Computed values

HSE gives ordered In0.8Al0.2N in Imm2, #44 a volume of 14.3 Å³/atom. r²SCAN0 predicts that Li4OI2 in I4/mmm has a calculated smallest direct gap of 6.984 eV. Measurements on unstrained ThO2 (fluorite (cubic), Fm-3m) find a band gap of 5.4 eV (single crystal, spectroscopic ellipsometry). RS-DDH gives fluorite ThO2 (-2.25% [111] uniaxial strain, lateral dimensions fixed) a calculated smallest direct gap of 6.689 eV. r²SCAN gives In3AlP2Sb2 in Cm, #8 a volume of 28.6 Å³/atom.